MnGa (P213) was studied in DFT (LDA) (remark: doubtful: it includes the strain energy of another functional's geometry), where its ΔH_f equals 0.01 eV/atom.
hexagonal close-packed Os (P = 7.5 GPa) was studied in DFT-r2SCAN, where its DOS near E_F (about ±0.2 eV) equals 0.551 states/eV per atom and its average v_F equals 8.436 10⁵ m/s.
In5GaSe5S (P3m1) (under uniaxial strain of +3% in the [1-100] direction) was studied in PBEsol+D3 (remark: doubtful: the gap is so narrow that the bands may be crossed or inverted), where its theoretical bandgap energy equals 0.06 eV.
Within rev-vdW-DF2, Pb4SSe3 (Pmm2) is found to have a calculated density of 8.027 g/cm3, a nearest-neighbor distance averaged over all atoms of 3.020 Å, a length of lattice vector b of 12.23 Å, a length of lattice vector c of 4.311 Å and an average of the 3 shortest interatomic distances from the Pb site of 3.029 Å.
YSc3AlInN6 (Pmm2) (under uniaxial strain of +0.8% in the [100] direction) was studied in DFT-PBEsol, where its longest N bond length in the first coordination shell equals 2.331 Å and its average transverse strain equals -0.169 %.
Within PW91, TiZrN2 (P-6m2) is found to have a DOS near E_F (about ±0.2 eV) of 0.295 states/eV per atom and an average v_F of 4.093 10⁵ m/s.
In3GaSe3S (P3m1) (+2.4% biaxial strain in the (0001) plane, other dimensions held) was studied in PBE+D3(BJ), where its nearest-neighbor distance averaged over all atoms equals 2.607 Å, its shortest In–neighbor distance in the first coordination shell equals 2.569 Å and its longest In bond length in the first coordination shell equals 2.805 Å.
Within DFT-PBE, double perovskite Cs2AgSbCl6 (under uniaxial strain of -1% in the [001] direction) is found to have a calculated density of 3.697 g/cm3, a nearest-neighbor distance averaged over all atoms of 2.907 Å, a shortest Sb–neighbor distance in the first coordination shell of 2.673 Å, a longest Sb bond length in the first coordination shell of 2.678 Å and an average transverse strain of 0.365 %.
GeSi2 (Imma) was studied in GFN1-xTB (tight binding), where its volume equals 22.7 Å^3/atom.
CdMnO2 (R-3m) (+2.4% biaxial strain in the (0001) plane, other dimensions held) was studied in DFT-PBE, where its nearest-neighbor distance averaged over all atoms equals 2.313 Å, its shortest Mn–neighbor distance in the first coordination shell equals 2.274 Å and its longest Mn bond length in the first coordination shell equals 2.274 Å.
Within optB86b-vdW, ZrTiCu2 (Amm2) ((100)-plane biaxial strain: +0.8%) is found to have a theoretical bandgap energy of 0.00 eV.
Within DFT (LDA), HfTiV2O8 (Imm2) (ε_biax = +1.6% in the (001) plane, all other strains zero) is found to have a nearest-neighbor distance averaged over all atoms of 1.886 Å and a longest V bond length in the first coordination shell of 2.000 Å.
A sheet of WMoS4 (+1.5% biaxial strain in its plane) was studied in GFN1-xTB (tight binding), where its theoretical min. direct gap equals 1.553 eV.
Within DFT-PBEsol, LuSbAs (C2) (under uniaxial strain of +1.5% in the [010] direction) is found to have a volume of 23.1 Å^3/atom.
GdRhSb2 (P4/nmm) was studied in PBE+U, where its volume equals 23.5 Å^3/atom.
Within DFT (LDA), PdPtCo2O4 (C2/m) ((010)-plane biaxial strain: -2%) is found to have a volume of 9.6 Å^3/atom.
Within DFT-r2SCAN, thortveitite-type Mn2P2O7 (P = 3 GPa) is found to have a volume of 11.2 Å^3/atom. As measured, Mn2P2O7 (C2/m) at ambient pressure has a volume of 11.45 Å³/atom (diffraction).
Pb3CGe2 (I-4m2) was studied in PET-OMAD-S (machine-learned potential), where its Hill-averaged shear modulus G_H equals 18.36 GPa, its Young's modulus E in the Hill approximation equals 48.87 GPa, its elastic stiffness coefficient c11 equals 73.82 GPa, its elastic stiffness coefficient c12 equals 30.32 GPa, its elastic stiffness coefficient c13 equals 40.15 GPa and its elastic stiffness coefficient c33 equals 65.12 GPa.
TiMo2S3Se3 (P3m1) was studied in LAK, where its DOS near E_F (about ±0.2 eV) equals 0.120 states/eV per atom.
WMoSe4 (P-6m2) was studied in GW (G₀W₀@PBEsol), where its theoretical bandgap energy equals 1.15 eV. In experiments on Mo0.5W0.5Se2 (monolayer, P63/mmc), the optical gap is 1.63 eV (monolayer, 12 K, photoluminescence).
ReSeTe (Pm) was studied in r2SCAN+rVV10 (remark: doubtful: it includes the strain energy of another functional's geometry), where its ΔH_f equals -0.13 eV/atom.
Within DFT-PBEsol, a sheet of PtPdS4 (-1.5% biaxial strain in its plane) is found to have a valence band maximum below the vacuum level of 6.30 eV.
Within PET-OMat-S (machine-learned potential), Sr3MgFe2O6 (P4/mmm) is found to have a Hill-averaged shear modulus G_H of 58.31 GPa, a Young's modulus E in the Hill approximation of 144.2 GPa, an elastic stiffness coefficient c11 of 197.3 GPa, an elastic stiffness coefficient c12 of 95.59 GPa, an elastic stiffness coefficient c13 of 29.27 GPa and an elastic stiffness coefficient c33 of 147.4 GPa.
ScAl3O6 (R3) ((0001)-plane biaxial strain: -0.5%) was studied in rSCAN, where its conduction-band effective mass equals 2.62 m₀.
CsCl-type TaMo ((111)-plane biaxial strain: +1.5%) was studied in DFT-PBE (remark: without LO-TO splitting), where its ω_max(Γ) equals 221 cm^-1.
Within DFT-PBEsol, KRbCo2F6 (Fm-3m) is found to have a magnetic moment of 0.00 μB/atom.
BaZrFe4P4 (C2/m) ((100)-plane biaxial strain: -1.6%) was studied in DFT-PBE, where its unit-cell parameter a equals 11.17 Å, its length of lattice vector b equals 3.785 Å, its length of lattice vector c equals 7.660 Å, its calculated density equals 6.237 g/cm3, its nearest-neighbor distance averaged over all atoms equals 2.344 Å and its shortest Zr–neighbor distance in the first coordination shell equals 2.968 Å.
Ta2AuCu (Pmmm) was studied in DFT-PBE, where its DOS near E_F (about ±0.2 eV) equals 0.775 states/eV per atom and its average v_F equals 4.590 10⁵ m/s.
Within DFT-r2SCAN, HP3-SiS2 is found to have a volume of 22.3 Å^3/atom. Experimentally, SiS2 (I-42d) has a volume of 21.34 Å³/atom (diffraction).
Within DFT-PBEsol, Sc2TaVO8 (I-4) (ε_biax = +3% in the (001) plane, all other strains zero) (remark: doubtful) is found to have a hole effective mass (harmonic mean over directions) of 2.095 m₀.
Zn2Ge2AsP3 (C2) (P = 6 GPa) was studied in DFT-PBEsol, where its hole effective mass (harmonic mean over directions) equals 0.191 m₀.
Within PET-MAD-S 1.6 (machine-learned potential), Na5LiSe6 (P-62m) (-1.6% uniaxial strain along [001]) is found to have a volume of 24.8 Å^3/atom.